Simulation summary

hexagonal Al5Mo [No. 182], neutral aluminum vacancy (site 2 of 3), 48-atom supercell by r2SCAN (remark: doubtful) -> DOS within ~0.4 eV of E_F 0.255 states/eV per atom
orthorhombic ordered TiSi0.5Ge0.5 [No. 51] by LDA -> ΔE_f -0.44 eV/atom
trigonal InCu2ScO4 [No. 164], (11-20) surface, t_film = 4.8 Å by LDA -> VBM depth below vacuum 4.62 eV
monoclinic ordered PbSn2Se1.5Te1.5 [No. 10] by PBEsol -> volume 29.4 Å³/atom
3R-WS2, two-dimensional crystal, 3L by optB88-vdW (remark: doubtful) -> VBM depth below vacuum 5.52 eV [lab value: WS2 (R3m): ionisation energy = 5.74 eV (film, 1 layer)]
monoclinic ordered YSc0.5In0.5N2 [No. 12] by r2SCAN (remark: doubtful: it includes the strain energy of another functional's geometry) -> ΔE_f -1.51 eV/atom
cubic Au7Ag [No. 225], copper dopant on a gold site (next to 2 Ag and 10 Au), substituted fraction x = 1/28 by r2SCAN -> substitutional energy 0.09 eV
orthorhombic ZnMnCdTe3 [No. 44], (010) surface, t_film = 4.4 Å by PBEsol -> VBM depth below vacuum 4.70 eV